formula & symmetry & experiment & theory & result \\
\hline
Bi & Fm-3m & - & LAK & electronic density of states near the Fermi level (within about 0.2 eV) 0.695 states/eV per atom; average Fermi velocity 13.01 10⁵ m/s \\
CrNbO$_{4}$ & Cmmm & CrNbO4 (alloy, P42/mnm): shear modulus = 100 GPa, Young's modulus = 253 GPa & MACE-MPA-0 (machine-learned potential) & G$_{VRH}$ 90.36 GPa; Hill Young's modulus E$_{H}$ 237.1 GPa; polycrystalline Poisson's ratio ν (Hill average) 0.312; v$_{L}$ (polycrystal) 8.056 km/s; shear sound speed (polycrystalline) 4.211 km/s; θ$_{D}$ from elastic constants 624.2 K \\